BaSrCd₄P₄ (P1̄), germanium atom occupying a phosphorus lattice site (site 1 of 2), 1 of 12 replaced | DFT (r2SCAN) | a-axis length 4.407 Å | lattice parameter b 7.604 Å | c lattice constant 8.682 Å | average of the 4 shortest interatomic distances from the doping site 2.704 Å | relative variation of the volume per atom 0.726 %
In₇GaAs₈ (Pmm2), nitrogen atom occupying an arsenic lattice site (site 5 of 6), 1 of 16 replaced | DFT (PBEsol) | computed energy gap between occupied and unoccupied states 0.000 eV
VSnH (P-6m2), (11-20) surface, 6.5 Å film | MACE-MPA-0 (machine-learned potential) | surface energy γ 0.96 J m⁻²
fluorite-type titanium(II) hydride(111), 7.7 Å slab | MACE-MPA-0 (machine-learned potential) | surface energy γ 1.43 J m⁻²
GeSi₂(010) (Imm2), H-terminated 11.7 Å slab | DFT (LDA) | computed energy gap 0.85 eV
yttrium oxide iodide (P4/nmm) | MACE-MPA-0+D3(BJ) (machine-learned potential) | atomic volume 23.9 Å^3/atom
In₂PAs(112̄0) (P3m1), 4.2 Å slab | BLYP | CBM depth below vacuum 3.33 eV
CsAgF₃ (I4/mcm) | DFT (r2SCAN) | density of states N(E) averaged over approximately EF ± 0.4 eV 0.253 states/eV per atom
IrCuAl₄(112̄0) (R3̄m), 8.3 Å slab | DFT (PBE) | average nearest-neighbor distance ⟨dNN⟩ 2.478 Å | z_max − z_min of the slab's atomic positions 6.127 Å | smallest interatomic separation 2.453 Å
ditantalum pentoxide(110) (Cmmm), 11.0 Å slab | DFT (PBE) (remark: doubtful: it includes the strain energy of another functional's geometry) | surface energy γ 0.49 J m⁻²
WC-type niobium(III) nitride | DFT (PBE) (remark: doubtful: it includes the strain energy of another functional's geometry) | formation energy per atom -1.12 eV per atom [observed: NbN (phase not stated): formation enthalpy = -235.9 kJ/mol, or -1.222 eV/atom (298 K)]
HfTiGeSi3 (C2), (100) surface, 4.3 Å film | DFT (r2SCAN) | surface energy γ 1.44 J m⁻²
BPS₂O₂ (C2) | DFT (PBEsol) | atomic volume 14.9 Å^3/atom
Ga₂SbAs (P4mm) | PBE+D3(BJ) | atomic volume 22.0 Å^3/atom
ScInN2 (P4/mmm), neutral Sc vacancy, 32-atom cell, from the pure elements | DFT (PBEsol) (remark: doubtful: it includes the strain energy of another functional's geometry) | formation enthalpy 8.91 eV
TiSiGe(100) (Fdd2), 3.7 Å slab | DFT (PBEsol) | WF 3.99 eV
Li₂TaNbN₄(010) (C2/m), 7.6 Å slab | WC | ionization potential (IP) 4.12 eV
orthorhombic tritantalum pentanitride(001), 10.2 Å slab | optB88-vdW | computed energy gap 1.13 eV
Fe₂SnGe (P6̄m2) | RPBE | net magnetic moment μ 0.78 μB/atom
Hf₃Zr₂TiN₆(100) (C2/m), 14.2 Å slab | MACE-MPA-0 (machine-learned potential) | surface energy γ 2.36 J m⁻²
1T-platinum(IV) selenide | MACE-MPA-0 (machine-learned potential) (remark: doubtful: it includes the strain energy of another functional's geometry) | formation energy per atom -0.35 eV per atom
Al (I4/mmm) | DFT (PBE) | atomic volume 16.5 Å^3/atom [observed: Al (Fm-3m): volume = 16.41 Å³/atom (diffraction)]
In₂Ga₃As₄Sb (R3m) | DFT (r2SCAN) | formation energy per atom -0.36 eV per atom
GeSiO₄ (C222₁), indium atom occupying a germanium lattice site, 1 of 4 replaced | DFT (PBE) | net μ_spin per cell 1 Bohr magnetons | maximum site-projected spin moment 0.112 Bohr magnetons
C (Fmmm), neutral C interstitial, 24-atom cell, from the pure elements | r2SCAN+rVV10 (remark: doubtful: it includes the strain energy of another functional's geometry) | formation enthalpy 7.21 eV
MgZn₅O₆ (Cm), iron atom occupying a zinc lattice site (site 3 of 5), 20% Fe-doped | DFT (PBEsol) (remark: doubtful: the moment doesn't fit the electron count, so bands are partly filled on this k-mesh) | net μ_spin per cell 4.181 Bohr magnetons | maximum site-projected spin moment 3.465 Bohr magnetons
TiCr₂Mo₃N₆ (P3̄1m) | DFT (PBEsol) | density of states N(E) averaged over approximately EF ± 0.4 eV 0.530 states/eV per atom | spin polarization near the Fermi level 16.92 % | maximum site-projected spin moment 0.921 Bohr magnetons
Bi2O2Te (I4/mmm), (101) surface, 3.8 Å film | PBE+D4 | CBM depth below vacuum 3.58 eV
MgCdZn₂S₄ (Amm2), indium atom occupying a magnesium lattice site, 1 of 4 replaced | DFT (PBEsol) | a-axis length 3.924 Å | lattice parameter b 7.827 Å | c lattice constant 11.29 Å | average of the 4 shortest interatomic distances from the doping site 2.602 Å | relative variation of the volume per atom 1.754 %
W₂Mo₂SeTe₇ (Pm), neutral tungsten monovacancy (next to 1 Se, 5 Te and 2 W), simulation box of 24 atoms | r2SCAN+rVV10 | density of states N(E) averaged over approximately EF ± 0.4 eV 0.391 states/eV per atom
HfPtS2Se2 (Pm), sheet, 1 layer | PET-MAD-S 1.6+D3(BJ) (machine-learned potential) | cleavage energy Ecl 0.39 J m⁻²
Ge₄SSe₂Te (Pm), neutral selenium monovacancy (site 2 of 2), simulation box of 32 atoms | r2SCAN+rVV10 | computed maximum gap around the Fermi energy 0.438 eV | computed energy gap between occupied and unoccupied states 0.438 eV